PBEsol run on zinc metasilicate ilmenite finished: cell volume per atom = 9 Å^3/atom [observed: ZnSiO3 (C2/c): volume 11.05 Å³/atom (diffraction)]
rev-vdW-DF2 run on Bi2 Ga1 Sb1 Te6 [Cm, #8] finished: cell volume per atom = 33 Å^3/atom
non-SCC DFTB (tight binding) run on orthorhombic tridymite (silica) [C2221, #20], +2% uniaxial strain along [010] finished: cell volume per atom = 14 Å^3/atom [observed: unstrained SiO2 (C2221): volume 15.08 Å³/atom (diffraction)]
MACE-MPA-0 (machine-learned potential) run on Al2 C1 S1 [R3m, #160], -3.6% biaxial strain in the (0001) plane finished: cell volume per atom = 15 Å^3/atom
MACE-MPA-0+D3(BJ) (machine-learned potential) run on ordered Cd0.5Zn0.5Al2O4 [F-43m, #216] finished: cell volume per atom = 10 Å^3/atom
LDA run on Pb1 Sb2 Sn1 [R3m, #160] finished: cell volume per atom = 29 Å^3/atom
GFN1-xTB (tight binding) run on Al3 As3 In1 N1 [Cm, #8], +3% biaxial strain in the (001) plane finished: cell volume per atom = 20 Å^3/atom
PBE run on In1 Na7 O4 [Cmmm, #65] finished: cell volume per atom = 18 Å^3/atom
PBE+D3(BJ) run on bismuth selenobromide [Pnma, #62], -0.8% uniaxial strain along [100] finished: cell volume per atom = 29 Å^3/atom
rSCAN run on B1 titanium carbide, at 5 GPa finished: cell volume per atom = 10 Å^3/atom [observed: TiC (Fm-3m) at ambient pressure: volume 10.13 Å³/atom (diffraction)]
PBEsol run on Fe1 Li1 N1 [P63mc, #186], +0.75% uniaxial strain along [0001] finished: cell volume per atom = 11 Å^3/atom
r2SCAN run on Ba1 Ca1 O1 S1 [Cmcm, #63] finished: cell volume per atom = 24 Å^3/atom
PBEsol run on ordered Ge0.5Si2.5C [R3m, #160], +2% biaxial strain in the (0001) plane finished: cell volume per atom = 15 Å^3/atom
PBE run on Ge1 P4 Si2 [P21/m, #11], +1.5% uniaxial strain along [001] finished: cell volume per atom = 23 Å^3/atom
r2SCAN run on C1 N1 Ti2 [Pmm2, #25], +1.2% biaxial strain in the (100) plane finished: cell volume per atom = 10 Å^3/atom
GFN1-xTB (tight binding) run on ordered Sn0.2Si0.3Ge0.5 [R3m, #160] finished: cell volume per atom = 25 Å^3/atom
SevenNet-l3i5 (machine-learned potential) run on AuGaSSe [R3m] finished: cell volume per atom = 19 Å^3/atom
PET-OMat-S (machine-learned potential) run on Al2 Cu3 Ni2 [R3m, #160], -1% biaxial strain in the (0001) plane finished: cell volume per atom = 12 Å^3/atom
PBE+D3(BJ) run on Mo1 Re1 S4 [P-6m2, #187], at 1 GPa finished: cell volume per atom = 17 Å^3/atom
SCAN run on Ge2 Ni1 Pt1 [P21/m, #11], +1% biaxial strain in the (001) plane finished: cell volume per atom = 15 Å^3/atom
RPBE run on 4H-SiC [P63mc] finished: cell volume per atom = 11 Å^3/atom [observed: SiC (51-layer polytype, R3m): volume 10.34 Å³/atom (diffraction)]
GFN1-xTB (tight binding) run on ordered Sn0.25Si0.25Ge0.5 [P3m1, #156], P3m1 order with 33% unlike pairs finished: cell volume per atom = 25 Å^3/atom
PBE run on hcp Li [P63/mmc] finished: cell volume per atom = 20 Å^3/atom [observed: volume 21.34 Å³/atom (78 K, diffraction)]
PBEsol run on Bi1 Fe2 O6 Ti1 [R3, #146], +2% biaxial strain in the (0001) plane finished: cell volume per atom = 11 Å^3/atom
PBE+D3(BJ) run on bcc arsenic finished: cell volume per atom = 18 Å^3/atom [observed: As (R-3m): volume 21.33 Å³/atom (78 K, diffraction)]
GFN1-xTB (tight binding) run on ordered Ge0.2Si0.8 [R3m, #160] finished: cell volume per atom = 22 Å^3/atom
LDA run on Pt1 Si1 Ta1 [F-43m, #216] finished: cell volume per atom = 17 Å^3/atom
PET-OMAD-S+D3(BJ) (machine-learned potential) run on ordered W0.75Mo0.25S2 [Imm2, #44], +0.75% biaxial strain in the (010) plane finished: cell volume per atom = 17 Å^3/atom
PET-OMat-S (machine-learned potential) run on ordered Hf0.25Zr0.25Ti0.5Si [Pm, #6], +0.5% biaxial strain in the (001) plane finished: cell volume per atom = 16 Å^3/atom
PBEsol run on Cu1 O3 Pb1 Sr1 [Imm2, #44] finished: cell volume per atom = 15 Å^3/atom
PET-MAD-S 1.6 (machine-learned potential) run on Cd2 Y1 [P6/mmm, #191] finished: cell volume per atom = 24 Å^3/atom [observed: Cd2 Y1 (P-3m1): volume 24.09 Å³/atom (diffraction)]
PBE+D3(BJ) run on Nb1 Se2 Te6 W3 [Pm, #6] finished: cell volume per atom = 24 Å^3/atom